DFT results

Crystal; Space group; System; Functional; Remark; Result; experiment
Zr₂HfPb₃O₉; Cmmm, #65; -; SevenNet-0 (machine-learned potential); without LO-TO splitting; top zone-centre optical mode 785 cm⁻¹; -
ordered InP₀.₅Sb₀.₅; P4̄m2, #115; -; PBE+D3; -; calculated energy band gap 0.0 eV; -
Ga₆Ir₆Mg; P6/mmm, #191; -; SCAN; doubtful: it includes the strain energy of another functional's geometry; ΔEf -0.3 eV atom⁻¹; -
CdZn4SSe4; R3m; +0.75% uniaxial strain along [0001]; PET-OMAD-S (machine-learned potential); -; "E_strained − E_unstrained 0.375 meV atom⁻¹; σ_uniaxial (tensile > 0) 0.711 GPa"; -
Ga4AlAs5; Imm2; -; GFN1-xTB (tight binding); -; V/N 24 A^3/atom; -
Zn₃EuCaGe₆; Cmcm, #63; -; PBE+U; -; net magnetization 0.0 μ_B/atom; -
alpha-quartz SiO2; P3121; +1.2% biaxial strain in the (0001) plane; revPBE; -; calculated energy band gap 5.9 eV; unstrained SiO2 (α-quartz, P3121): band gap 8.9 eV
ordered AlTe₀.₅Se₀.₅; R3m, #160; -; PBE+D3(BJ); -; "hole effective mass mh* harmonically averaged over directions 0.327 m_0; Voigt–Reuss–Hill shear modulus 17.05 GPa; E_Hill 42.58 GPa; elastic tensor component C11 80.86 GPa; elastic tensor component C12 20.97 GPa"; -
Fe3Co10Pt; P3m1; +2% biaxial strain in the (0001) plane, other dimensions held; PBEsol; -; "electronic density of states near the Fermi level (within about 0.4 eV) 1.177 states/eV per atom; electron spin polarization in an energy window around EF -51.91 %; largest on-site spin moment 2.504 Bohr magnetons; E_strained − E_unstrained 14.15 meV atom⁻¹; ⟨σ∥⟩ (tension positive) 9.758 GPa"; -
CoNi5O6; P-3m1; -1.2% biaxial strain in the (0001) plane; PBEsol; -; V/N 9 A^3/atom; -
SnO (stannous oxide); Pmn2₁, #31; -0.5% [001] uniaxial strain; PBE+D3(BJ); -; "lattice parameter along the a axis 3.353 angstrom; density 6.051 g/cc; avg. NN distance rNN 2.154 angstrom; min. O–1NN distance 2.154 angstrom; mean ε_trans 0.111 %"; unstrained SnO (tetragonal, P4/nmm): density 6.446 g/cm³ (273 K)
Hf₃Si₃N₈; R3̄m, #166; -; PBEsol; -; V/N 11 A^3/atom; -
AlSc₂Y₂N₅; Cm, #8; -2.4% [100] uniaxial strain; vdW-DF-cx; -; calculated minimum direct energy gap 0.875 eV; -
TiCo2Be; Fm-3m; -; r²SCAN; -; V/N 11 A^3/atom; -
SnSi4C3Ge2; R3m; at 4.5 GPa; PBEsol; -; relative volume variation -3.648 %; -
SnCa₃S; Pm3̄m, #221; -; PBE; -; bulk elastic modulus 39 GPa; -
TaLi₂AsO₆; P4/m, #83; -; PET-OMat-S (machine-learned potential); -; "Voigt–Reuss–Hill shear modulus 111.4 GPa; E_Hill 271.9 GPa; elastic tensor component C11 275.4 GPa; elastic tensor component C12 123.6 GPa; elastic tensor component C13 59.22 GPa; elastic tensor component C33 433.0 GPa"; -
Ru₃WO₈; P2/m, #10; +4.5% (001) biaxial strain, out-of-plane dimension fixed; PBEsol; -; "E_strained − E_unstrained 71.45 meV atom⁻¹; ⟨σ∥⟩ (tension positive) 22.17 GPa"; -
zinc-blende SiGe; F-43m; +1.6% biaxial strain in the (001) plane, other dimensions held; PBEsol; doubtful; relative permittivity εr (electronic contribution, averaged over directions) 15.72; -
TaWC2; P4/mmm; -; PBE; -; "elastic tensor component C13 158.7 GPa; elastic tensor component C33 730.1 GPa; elastic tensor component C44 159.5 GPa"; -
CuAg₂Sb; Pmm2, #25; -; PBE; -; "density 9.010 g/cc; avg. NN distance rNN 2.846 angstrom; lattice parameter along the a axis 4.614 angstrom; unit-cell parameter b 6.024 angstrom; c lattice constant 5.319 angstrom; mean distance between the antimony site and the 12 closest atoms 2.991 angstrom"; -
face-centered cubic aluminum; -; (110)-plane biaxial strain: -3.6%; PBE; -; "density 2.795 g/cc; avg. NN distance rNN 2.752 angstrom; min. Al–1NN distance 2.752 angstrom; longest Al bond length in the first coordination shell 2.993 angstrom; strain component in the direction normal to (110) 4.818 %"; unstrained Al (Fm-3m): density 2.699 g/cm³ (nominal density)
w-BN; P63mc; +1% biaxial strain in the (0001) plane; GW (G0W0@PBE); -; calculated minimum direct energy gap 10.03 eV; BN (hexagonal (h-BN), P63/mmc): smallest direct gap 6.45 eV (film, doped, 300 K, photocurrent excitation spectroscopy)
Ba2SnTiO6; Pmm2; -; LDA; -; ΔEf -3.0 eV atom⁻¹; -